Calculated properties

Calculations on Al2O3 [Pnma] with r2SCAN (remark: doubtful: the cells may differ in a second way, such as a distortion that only some of them made, so their differences needn't come from the stated change) yield a mass density of 3.167 g/cm³. Experimentally, Al2O3 (corundum, R-3c) has a density of 4 g/cm³ (298 K).
With r2SCAN, we obtain for BiAg2Cs [Pmmn] a mass density of 6.685 g/cm³, an average nearest-neighbor distance of 3.030 Å, a unit cell dimension a of 4.934 Å, a b of 7.609 Å, a unit cell dimension c of 7.379 Å and a ⟨d⟩ from the Ag site to its 6 NNs of 2.895 Å.
With HSE06, we obtain for antifluorite Mg2Si ((110) in-plane biaxial strain of -1.5%) a mass density of 2.050 g/cm³, an average nearest-neighbor distance of 2.706 Å, a shortest Si nearest-neighbour distance of 2.706 Å, a d_max from Si to its first coordination shell of 2.739 Å and a strain perpendicular to the (110) plane of 0.618 %. Experiment gives unstrained Mg2Si (Fm-3m) a density of 1.94 g/cm³ (300 K).
Calculations on Ga2InRuMg2 [C2/m] with r2SCAN yield a mass density of 6.226 g/cm³, an average nearest-neighbor distance of 2.729 Å, a unit cell dimension a of 8.932 Å, a b of 5.218 Å, a unit cell dimension c of 5.412 Å and a lattice parameter β (conventional cell) of 121.3 degrees.
With r2SCAN, we obtain for YLaRbKTe4 [P2/m] a mass density of 4.626 g/cm³, an average nearest-neighbor distance of 3.269 Å, a unit cell dimension a of 8.009 Å, a b of 4.623 Å, a unit cell dimension c of 8.781 Å and a lattice parameter β (conventional cell) of 107.7 degrees.
With HSE06, we obtain for MgSiP2 [Pna2_1] a mass density of 2.269 g/cm³, an average nearest-neighbor distance of 2.312 Å, a unit cell dimension a of 6.571 Å, a b of 8.036 Å, a unit cell dimension c of 6.339 Å and a ⟨d⟩ from the Mg site to its 4 NNs of 2.543 Å. Experimentally, MgSiP2 (chalcopyrite, I-42d) has a density of 2.29 g/cm³ (from lattice constants).
With r2SCAN, we obtain for Pb2Ge3 [C2/m] a mass density of 7.054 g/cm³, an average nearest-neighbor distance of 2.574 Å, a unit cell dimension a of 14.35 Å, a b of 4.381 Å, a unit cell dimension c of 10.75 Å and a lattice parameter β (conventional cell) of 118.3 degrees.
With r2SCAN, we obtain for Ba2MgTe2I2 [I4/mmm] a mass density of 4.750 g/cm³, an average nearest-neighbor distance of 3.139 Å, a unit cell dimension a of 5.624 Å, a unit cell dimension c of 17.86 Å and a ⟨d⟩ from the Te site to its 2 NNs of 2.812 Å.
With PBEsol, we obtain for WSrO4 [Cmc2_1] a mass density of 6.955 g/cm³, an average nearest-neighbor distance of 1.965 Å, a unit cell dimension a of 3.868 Å, a b of 14.55 Å, a unit cell dimension c of 5.694 Å and a minimum nearest-neighbour distance for W of 1.791 Å. Measurements on WSrO4 (tetragonal, I41/a) find a density of 6.372 g/cm³ (X-ray).
With PBEsol, we obtain for LaRbO2 [R-3m] a mass density of 5.517 g/cm³, an average nearest-neighbor distance of 2.576 Å, a unit cell dimension a of 3.711 Å, a unit cell dimension c of 19.41 Å and a ⟨d⟩ from the Rb site to its 6 NNs of 2.971 Å. Measurements on it find a = 3.739, c = 19.64 Å (diffraction).
Calculations on ZnCdS2 [P3m1] with r2SCAN yield a mass density of 4.484 g/cm³, an average nearest-neighbor distance of 2.409 Å, a unit cell dimension a of 3.964 Å, a unit cell dimension c of 19.75 Å and a ⟨d⟩ from the S site to its 4 NNs of 2.445 Å.
Calculations on WGe [P4/nmm] with r2SCAN yield a mass density of 14.00 g/cm³, an average nearest-neighbor distance of 2.628 Å, a unit cell dimension a of 3.251 Å, a unit cell dimension c of 5.755 Å and a ⟨d⟩ from the Ge site to its 14 NNs of 2.887 Å.